## LaAg3Si [I4mm, no. 107]
GGA-PBEsol results
heat of formation: -0.3 eV atom⁻¹

## HfSnGe2O8 [I-4, no. 82]
GGA-PBEsol results
G_VRH: 75.28 GPa
Young's modulus (Voigt–Reuss–Hill average): 201.7 GPa
elastic tensor component C11: 390.1 GPa
elastic tensor component C12: 177.4 GPa
elastic tensor component C13: 129.8 GPa

## PtZn3 [P63/mmc, no. 194]
PET-MAD-S 1.6 (machine-learned potential) results
bulk modulus: 121 GPa

## CrGaV2O8 [C2/m]
GGA-PBEsol results
total magnetic moment per atom: 0.2 Bohr magnetons per atom

## MoSi2-type Ti2Zn [I4/mmm, no. 139]
r²SCAN results
mean atomic volume: 16 Å³/atom

## NbSn3S8 [P-3m1, no. 164], at a pressure of 0.5 GPa
TPSS results
calculated energy gap: 0.0 eV

## ε-InSe, uniaxial ε_[0001] = +2.4%, ε⊥ = 0
rVV10 results
remark: doubtful: differences from other cells or methods may come from unequal k-meshes, smearings or other settings; without LO-TO splitting
top zone-centre optical mode: 209 cm⁻¹
lab value: unstrained InSe (P-6m2): highest zone-centre phonon = 226 cm⁻¹ (Raman scattering)

## MgSn2 [C2/c, no. 15], at the lattice parameters of MgIn2
r²SCAN results
electronic DOS in a window of about ±0.2 eV centered on the Fermi energy: 0.441 states/eV per atom
direction-averaged Drude plasma frequency: 7.063 eV
direction-averaged ρλ: 10.29 10⁻¹⁶ Ω m²

## NaInO2 [R-3m, no. 166]
CAM-B3LYP results
calculated lowest direct bandgap: 6.676 eV
lab value: band gap = 3.9 eV (rhombohedral delafossite, powder, diffuse reflectance spectroscopy)

## Fe2CoPt2Ni [P4mm, no. 99]
MS1 results
electronic DOS in a window of about ±0.2 eV centered on the Fermi energy: 0.721 states/eV per atom
near-EF spin polarization: -52.38 %
largest single-site spin moment (m_max): 3.146 μ_B

## Sm6ZnCu2Al3 [Cmmm]
GGA-PBEsol results
mean interatomic distance between copper and its 8 nearest neighbouring atoms: 3.061 angstrom

## TiVI6 [P-31m, no. 162], at the lattice parameters of ZrVI6
HSE06+D3(BJ) results
largest single-site spin moment (m_max): 2.545 μ_B